Calculated properties

Within HSE06 hybrid DFT, Sn2GeI6 (space group R-3) is found to have a calculated E_g^dir of 2.44 eV.
TiSi15C16 (space group P3m1) was studied in HSE06 hybrid DFT, where its net magnetic moment μ equals 0.00 Bohr magnetons per atom.
Within r2SCAN meta-GGA, caesium aluminate (space group C2/c) is found to have a net magnetic moment μ of 0.00 Bohr magnetons per atom.
The (112) surface of Y2Au6Cd (space group I4/mmm) was studied in r2SCAN meta-GGA, where its surface energy γ equals 0.93 J/m^2.
Within r2SCAN+U, quasi-harmonic to first order, 2H delafossite copper(I) aluminate is found to have a directionally averaged coefficient of linear thermal expansion α_L at 300 K from r2SCAN+U of 6.3 10⁻⁶/K, a r²SCAN+U average coefficient of linear thermal expansion between 300 and 1000 K of 8.3 10⁻⁶/K, a thermodynamic Grüneisen parameter at 300 K from r2SCAN with a Hubbard U correction of 1.12, an isochoric thermal pressure coefficient γ_V at 300 K from r2SCAN with a Hubbard U correction of 3.30 MPa/K, an axial thermal expansivity α_a at 300 K using r2SCAN with a Hubbard U correction of 8.4 10⁻⁶/K and a lattice thermal expansion coefficient (1/b)(db/dT) at 300 K from r2SCAN with a Hubbard U correction of 8.4 10⁻⁶/K. When CuAlO2 (delafossite, R-3m) is measured, the linear thermal expansion coefficient is 4.1 10⁻⁶/K (along c) and the linear thermal expansion coefficient is 11 10⁻⁶/K (along a).
CsScO2 (space group P2_1/c) was studied in r2SCAN+rVV10, where its calculated bandgap equals 4.03 eV.
TiTa10Nb3C7 (space group P3) was studied in r2SCAN, intrinsic part, bands filled at 300 K, where its spin Hall conductivity σ_SH from the r2SCAN meta-GGA equals -1215 ħ/e S/cm and its SHC for spin along the spin-current direction (r2SCAN) equals 93 ħ/e S/cm.
Within r2SCAN meta-GGA, Ra3(PO4)2 (space group R-3m) is found to have an average volume per atom of 15.9 Å^3/atom.
a (0001)-oriented Zr7N6Cl2 surface (space group P-3m1) was studied in r2SCAN meta-GGA, where its surface energy γ equals 0.03 J/m^2.
ZrSi2-type hafnium disilicide was studied in r2SCAN meta-GGA, where its calculated bandgap equals 0.00 eV. Experimentally, it has a band gap of 0 eV (metallic, no gap).
Within r2SCAN+rVV10, at 300 K with vibrations, A7 elemental phosphorus (space group R-3m) is found to have a V(300 K) from r2SCAN with phonon contributions of 16.01 Å^3/atom. Experiment gives P (Cmce) a volume of 19.03 Å³/atom (293 K, diffraction).
Within r2SCAN+rVV10, LaVSb3 (space group Pbcm) is found to have a net magnetic moment μ of 0.00 Bohr magnetons per atom.